Calculated properties

r2SCAN+D3(BJ)-ATM gives Cs$_{2}$SeI$_{6}$ in Fm-3m, cubic (remark: without LO-TO splitting) a highest zone-center phonon frequency of 177 cm⁻¹. DFT-LDA predicts that Sr$_{3}$GeO in Pnma, orthorhombic (at 2 GPa) has a volume of 23.5 Å³ per atom. When Sr3GeO (Pnma) at ambient pressure is measured, the volume is 25.73 Å³/atom (diffraction). hybrid DFT (HSE06) predicts that Ti$_{5}$C$_{3}$P$_{2}$ in R-3m, rhombohedral has a computed band gap of 0.00 eV. r2SCAN+D3(BJ) predicts that HfSn$_{4}$Se$_{10}$ (hafnium tin selenide) in P-3m1, trigonal (-0.75% biaxial strain in the (0001) plane) has a lattice constant a of 3.780 Å, a lattice constant c of 31.31 Å, a density of 6.184 g/cm³, a mean distance to the nearest neighbour of 2.694 Å, a shortest distance from Sn to its first shell of neighbours of 2.699 Å and a longest distance from Sn to its first shell of neighbours of 2.700 Å. DFT (r2SCAN) gives Sc$_{3}$Sb$_{2}$Te in P6$_{3}$/mmc, hexagonal a lattice constant a of 4.174 Å, a lattice constant c of 20.39 Å, a density of 5.463 g/cm³, a mean distance to the nearest neighbour of 2.916 Å, a shortest distance from Te to its first shell of neighbours of 3.029 Å and a longest distance from Te to its first shell of neighbours of 3.029 Å. MACE-MPA-0 (machine-learned potential) predicts that LiFeBr$_{2}$I$_{2}$ in C2, monoclinic (remark: doubtful: it relaxed to a cell whose proportions differ from the given one's by over 8%) has an elastic Debye temperature of 102.8 K. HISS predicts that ScMnBr5 in C2/c has a net magnetic moment of 0.71 μB per atom. BLYP gives ordered Ta$_{0.5}$Nb$_{0.5}$VO$_{3}$ in R3, rhombohedral (spins ferromagnetic) a density of states within about 0.2 eV of the Fermi level of 0.324 states/eV per atom, a spin polarisation near the Fermi level of -40.39 % and a largest spin moment on one atom of 2.045 μB. PET-OMAD-S+D3(BJ) (machine-learned potential) gives Ga$_{2}$S$_{3}$ (digallium trisulfide) in R-3m, rhombohedral (at 1.5 GPa) a volume of 17.1 Å³ per atom. When Ga2S3 (Cc) at ambient pressure is measured, the volume is 21.34 Å³/atom (294 K, diffraction). MACE-MPA-0 (machine-learned potential) predicts that Hf2ZrGeO8 in I-42m has a formation energy of -3.19 eV per atom. MACE-MPA-0 (machine-learned potential) gives the Ta-Pt-Cu compound Ta$_{3}$Pt$_{3}$Cu$_{4}$ in P3m1, trigonal a shear modulus (Hill average) of 46.81 GPa, a Young's modulus (Hill average) of 129.1 GPa, an elastic constant C11 of 259.2 GPa, an elastic constant C12 of 182.4 GPa, an elastic constant C13 of 108.5 GPa and an elastic constant C33 of 282.3 GPa. r2SCAN-L predicts that Ag2CoSiTe4 in I-42m has a net magnetic moment of 0.37 μB per atom.